crystal	space group	case	experiment	theory	remark	result
vanadium sulfide (V5S6)	C2/m, no. 12	-	-	r²SCAN	-	bulk modulus 90 GPa
Bi2NiPd4Te4	P3m1	-	-	r²SCAN	-	volume 23 Å³/atom
KNa2Cu2AgP2	C2/m	-	-	r²SCANh	-	energy of formation -0.4 eV/atom
scandium gallium oxide (ScGa3O6)	Cm, no. 8	-	-	r²SCAN	-	energy of formation -2.5 eV/atom
Cu3SbTe4	I-42m	-	-	r²SCAN+rVV10	-	volume 27 Å³/atom
neodymium copper oxide (NdCuO3)	R-3c, no. 167	(12-32) surface	-	r²SCAN+U	-	surface energy 1.4 J/m2
lithium indium ruthenium oxide (LiIn14RuO24)	P-1, no. 2	-	-	r²SCAN	the magnetic order is undecided	largest atomic moment 1.61 μB; magnetisation 0.07 T; lead of parallel spins over the best other order -1 meV per magnetic atom
CaUSb2	R-3m	-	-	r²SCAN	-	shear modulus 27 GPa; Young's modulus 68 GPa
distrontium iridium tetroxide	Cmce, no. 64	-	Sr2IrO4 (I41/acd): volume = 13.89 Å³/atom (diffraction)	SCAN	-	volume 14 Å³/atom
strontium magnesium telluride (SrMg4Te5)	P2_13, no. 198	-	-	r²SCAN+rVV10	-	bulk modulus 31 GPa
tungsten molybdenum silicide (WMo4Si3)	I4/mcm, no. 140	-	-	r²SCAN	-	energy of formation -0.4 eV/atom
Sc2Hf2Hg2InB8	P3m1, no. 156	-	-	r²SCAN	-	net moment 0.0 μB/atom
Cu3Mg2SbO6	C2/m, no. 12	-	-	HSE	-	energy of formation -1.6 eV/atom
tritin tetroxide	P2_1/c, no. 14	-	-	r²SCAN	-	volume 16 Å³/atom
yttrium palladium hydride (Y9Pd6H)	R3, no. 146	-	-	r²SCAN	-	energy of formation -0.8 eV/atom
Th-Co-In compound Th2Co2In	Cmmm, no. 65	(0 1 0) surface	-	RPBE	on the Th side of (010), next to Co and Th	barrier to splitting adsorbed N2 in RPBE 0.64 eV; barrier to splitting gaseous N2 in RPBE 0.25 eV; energy of N2's fragments side by side in RPBE -2.34 eV
LiZr7Zn8	P4/mmm	-	-	r²SCAN	-	density 6.75 g/cm³; energy above competing phases 33 meV/atom; cohesive energy 3.60 eV/atom; states at Fermi level 0.53 per eV per atom
B4AsP3	I-42m, no. 121	-	-	r²SCAN	-	bulk modulus 162 GPa
zinc tin nitride	P31m, no. 157	-	-	r²SCAN+rVV10	-	bulk modulus 153 GPa
yttrium tantalum oxide (Y5Ta2O12)	C2/m, no. 12	-	-	r²SCAN+rVV10	-	energy of formation -3.7 eV/atom
CaPbO2	C2/c	-	-	r²SCAN	-	net moment 0.0 μB/atom
PdBi	P63/mmc	(11-22) surface	-	RPBE	on (11−22), next to Pd	barrier to splitting gaseous H2 in RPBE 0.65 eV; transition-state energy for splitting H2 in RPBE 0.65 eV; energy of H2's fragments side by side in RPBE 0.55 eV
Rh2O3(II)-type chromia (1 0 0)	-	-	-	r²SCAN	-	ionization energy 4.8 eV
strontium germanide (Sr3Ge2)	P4/mbm, no. 127	(1 1 0) surface	-	RPBE	-	adsorption energy of C by RPBE 2.83 eV